PN9S in P21/c by HSE06 -> computed band gap 4.39 eV
MnCu5 in C2/m by r2SCAN -> computed band gap 0.00 eV
olivine-type Mg2SiS4 by HSE06 -> computed band gap 4.02 eV
CaCuP in P63/mmc by r²SCAN+rVV10 -> computed band gap 0.00 eV [lab value: CaCuP (hexagonal, planar Cu-P sheets, P63/mmc): optical gap 2.5 eV (film, optical transmission and reflection)]
MnNbCl6 in P-31c by HSE06 -> computed band gap 1.52 eV
La2ZrO5 in Pnma by r²SCAN+rVV10 -> computed band gap 4.17 eV
ZrSbSe in Immm by HSE06 with spin-orbit coupling -> computed band gap 0.00 eV
Ti2NbSi in Cmcm by PBEsol -> computed band gap 0.00 eV